{"formula": "antiperovskite Sr3PbO", "xc": "r2SCAN", "polycrystalline longitudinal sound velocity [km/s]": 4.101, "S-wave velocity of the polycrystalline material [km/s]": 2.574, "Θ_D (elastic) [K]": 278.9}
{"formula": "cubic boron phosphide", "xc": "GFN1-xTB (tight binding)", "polycrystalline longitudinal sound velocity [km/s]": 10.88, "S-wave velocity of the polycrystalline material [km/s]": 6.824, "Θ_D (elastic) [K]": 977.9, "expt.": "Debye temperature 982 K"}
{"formula": "calcium hexaboride", "sg": "Pm-3m", "xc": "PBEsol", "polycrystalline longitudinal sound velocity [km/s]": 10.36, "S-wave velocity of the polycrystalline material [km/s]": 5.832, "Θ_D (elastic) [K]": 894.8, "expt.": "Debye temperature 1085 K"}
{"formula": "cubic PbMoO3", "xc": "SevenNet-l3i5 (machine-learned potential)", "polycrystalline longitudinal sound velocity [km/s]": 4.830, "S-wave velocity of the polycrystalline material [km/s]": 1.878, "Θ_D (elastic) [K]": 264.2}
{"formula": "titanium", "sg": "Fm-3m", "xc": "GFN1-xTB (tight binding)", "polycrystalline longitudinal sound velocity [km/s]": 7.365, "S-wave velocity of the polycrystalline material [km/s]": 3.770, "Θ_D (elastic) [K]": 476.8, "expt.": "Ti (P63/mmc): longitudinal speed of sound 6100 m/s (typical value), transverse speed of sound 3.12 km/s (commercially pure), Debye temperature 430 K (approximate value)"}
{"formula": "copper", "xc": "GFN1-xTB (tight binding)", "polycrystalline longitudinal sound velocity [km/s]": 3.620, "S-wave velocity of the polycrystalline material [km/s]": 1.632, "Θ_D (elastic) [K]": 227.6, "expt.": "longitudinal speed of sound 4.76 km/s (293 K, ultrasonic), transverse speed of sound 2325 m/s, or 2.325 km/s (fcc), Debye temperature 320 K (approximate, rounded value)"}
{"formula": "NaSrIn3P4", "sg": "P-43m", "xc": "PET-OMAD-S+D3(BJ) (machine-learned potential)", "polycrystalline longitudinal sound velocity [km/s]": 4.162, "S-wave velocity of the polycrystalline material [km/s]": 1.775, "Θ_D (elastic) [K]": 200.9}
{"formula": "MnIrAl2", "sg": "P4/mmm", "xc": "PBEsol", "polycrystalline longitudinal sound velocity [km/s]": 6.029, "S-wave velocity of the polycrystalline material [km/s]": 3.391, "Θ_D (elastic) [K]": 479.4}
{"formula": "lead metagermanate", "sg": "Pm-3m", "xc": "vdW-DF2", "polycrystalline longitudinal sound velocity [km/s]": 5.114, "S-wave velocity of the polycrystalline material [km/s]": 3.071, "Θ_D (elastic) [K]": 429.1}
{"formula": "V3InN4", "sg": "Pm-3m", "xc": "r2SCAN", "remark": "not the ground state; doubtful", "polycrystalline longitudinal sound velocity [km/s]": 7.597, "S-wave velocity of the polycrystalline material [km/s]": 4.065, "Θ_D (elastic) [K]": 625.4}
{"formula": "titanium nitride", "case": "using the HfN cell parameters", "xc": "SevenNet-0 (machine-learned potential)", "polycrystalline longitudinal sound velocity [km/s]": 6.487, "S-wave velocity of the polycrystalline material [km/s]": 3.776, "Θ_D (elastic) [K]": 549.7, "expt.": "unstrained TiN (Fm-3m): longitudinal speed of sound 9.4 km/s (Brillouin scattering), transverse speed of sound 5.72 km/s (Brillouin scattering), Debye temperature 650 K"}
{"formula": "Li3SrAlTe4", "sg": "P-43m", "xc": "SevenNet-0+D3(BJ) (machine-learned potential)", "polycrystalline longitudinal sound velocity [km/s]": 3.193, "S-wave velocity of the polycrystalline material [km/s]": 1.613, "Θ_D (elastic) [K]": 172.8}
{"formula": "rock-salt niobium nitride", "xc": "PET-OMAD-S (machine-learned potential)", "polycrystalline longitudinal sound velocity [km/s]": 8.244, "S-wave velocity of the polycrystalline material [km/s]": 4.446, "Θ_D (elastic) [K]": 674.8, "expt.": "Debye temperature 363 K (calorimetric, heat capacity); NbN (hexagonal epsilon-NbN, P63/mmc): longitudinal speed of sound 8.77 km/s (ceramic, 300 K, ultrasonic interferometry), transverse speed of sound 4.91 km/s (ceramic, 300 K, ultrasonic interferometry)"}
{"formula": "ZnO", "sg": "F-43m", "xc": "rigid-ion Morse (force field)", "polycrystalline longitudinal sound velocity [km/s]": 5.906, "S-wave velocity of the polycrystalline material [km/s]": 2.560, "Θ_D (elastic) [K]": 379.7, "expt.": "ZnO (P63mc): longitudinal speed of sound 6.33 km/s, transverse speed of sound 2.945 km/s (300 K); ZnO (wurtzite, P63mc): Debye temperature 415.8 K (single crystal, 293 K, from elastic constants, ultrasonic pulse)"}
{"formula": "NbMo", "sg": "Cmmm", "xc": "PBEsol", "polycrystalline longitudinal sound velocity [km/s]": 5.941, "S-wave velocity of the polycrystalline material [km/s]": 2.902, "Θ_D (elastic) [K]": 383.0, "expt.": "Nb0.5Mo0.5 (alloy, bcc, Im-3m): Debye temperature 380 K (calorimetric)"}
{"formula": "AlRuO3", "sg": "Pm-3m", "xc": "MACE-MPA-0 (machine-learned potential)", "remark": "not the ground state", "polycrystalline longitudinal sound velocity [km/s]": 7.029, "S-wave velocity of the polycrystalline material [km/s]": 3.721, "Θ_D (elastic) [K]": 578.8}
{"formula": "LiSrIn3P4", "sg": "P-43m", "xc": "MACE-MPA-0 (machine-learned potential)", "polycrystalline longitudinal sound velocity [km/s]": 4.307, "S-wave velocity of the polycrystalline material [km/s]": 1.892, "Θ_D (elastic) [K]": 212.7}
{"formula": "Sc4Al3Ru", "sg": "Im-3m", "xc": "PET-OMat-S (machine-learned potential)", "polycrystalline longitudinal sound velocity [km/s]": 6.475, "S-wave velocity of the polycrystalline material [km/s]": 3.779, "Θ_D (elastic) [K]": 472.2}
{"formula": "L12 PdAu3", "sg": "Pm-3m", "xc": "EAM (force field)", "polycrystalline longitudinal sound velocity [km/s]": 3.517, "S-wave velocity of the polycrystalline material [km/s]": 1.379, "Θ_D (elastic) [K]": 183.1}
{"formula": "NiCu2", "sg": "Fm-3m", "xc": "RPBE", "polycrystalline longitudinal sound velocity [km/s]": 4.227, "S-wave velocity of the polycrystalline material [km/s]": 0.609, "Θ_D (elastic) [K]": 85.34}
{"formula": "palladium", "xc": "GFN1-xTB (tight binding)", "polycrystalline longitudinal sound velocity [km/s]": 3.864, "S-wave velocity of the polycrystalline material [km/s]": 1.064, "Θ_D (elastic) [K]": 144.0, "expt.": "longitudinal speed of sound 4540 m/s (fcc, 293 K), transverse speed of sound 2.005 km/s (cubic, 0 K), Debye temperature 267 K"}
{"formula": "B2 rhodium aluminide", "xc": "SevenNet-l3i5 (machine-learned potential)", "polycrystalline longitudinal sound velocity [km/s]": 5.766, "S-wave velocity of the polycrystalline material [km/s]": 2.468, "Θ_D (elastic) [K]": 348.1}
{"formula": "GeS", "sg": "Fm-3m", "case": "on the lattice of GeSe", "xc": "SevenNet-0 (machine-learned potential)", "polycrystalline longitudinal sound velocity [km/s]": 4.763, "S-wave velocity of the polycrystalline material [km/s]": 3.211, "Θ_D (elastic) [K]": 366.1}
{"formula": "Mo3Al", "sg": "Fm-3m", "xc": "SevenNet-l3i5 (machine-learned potential)", "polycrystalline longitudinal sound velocity [km/s]": 5.658, "S-wave velocity of the polycrystalline material [km/s]": 2.024, "Θ_D (elastic) [K]": 274.6}
{"formula": "Cu3Au-type TiPt3", "case": "using the TiAl3 cell parameters", "xc": "PBEsol", "polycrystalline longitudinal sound velocity [km/s]": 4.608, "S-wave velocity of the polycrystalline material [km/s]": 2.513, "Θ_D (elastic) [K]": 335.4}
{"formula": "TiRu", "sg": "Pm-3m", "case": "using the ZrRu cell parameters", "xc": "PET-OMat-S (machine-learned potential)", "polycrystalline longitudinal sound velocity [km/s]": 4.932, "S-wave velocity of the polycrystalline material [km/s]": 2.968, "Θ_D (elastic) [K]": 376.4}
{"formula": "NaCl-type lanthanum monosulfide", "xc": "PET-MAD-S 1.6 (machine-learned potential)", "polycrystalline longitudinal sound velocity [km/s]": 5.223, "S-wave velocity of the polycrystalline material [km/s]": 2.824, "Θ_D (elastic) [K]": 318.4, "expt.": "Debye temperature 276 K (calorimetric, low-temperature specific heat)"}
{"formula": "La2FeAlO6", "sg": "Fm-3m", "xc": "SevenNet-l3i5 (machine-learned potential)", "polycrystalline longitudinal sound velocity [km/s]": 5.836, "S-wave velocity of the polycrystalline material [km/s]": 3.709, "Θ_D (elastic) [K]": 536.9}
{"formula": "zinc-blende Si0.5Ge0.5", "xc": "RPBE", "polycrystalline longitudinal sound velocity [km/s]": 6.302, "S-wave velocity of the polycrystalline material [km/s]": 3.916, "Θ_D (elastic) [K]": 452.3}
{"formula": "CaGe2", "sg": "I4/mmm", "xc": "LDA", "polycrystalline longitudinal sound velocity [km/s]": 4.152, "S-wave velocity of the polycrystalline material [km/s]": 2.016, "Θ_D (elastic) [K]": 245.1}
{"formula": "Nowotny–Juza lithium zinc nitride", "xc": "CHGNet 0.3.0 (machine-learned potential)", "polycrystalline longitudinal sound velocity [km/s]": 6.006, "S-wave velocity of the polycrystalline material [km/s]": 2.723, "Θ_D (elastic) [K]": 424.9}
{"formula": "NiAg", "sg": "R-3m", "xc": "LDA", "polycrystalline longitudinal sound velocity [km/s]": 5.117, "S-wave velocity of the polycrystalline material [km/s]": 2.523, "Θ_D (elastic) [K]": 357.2}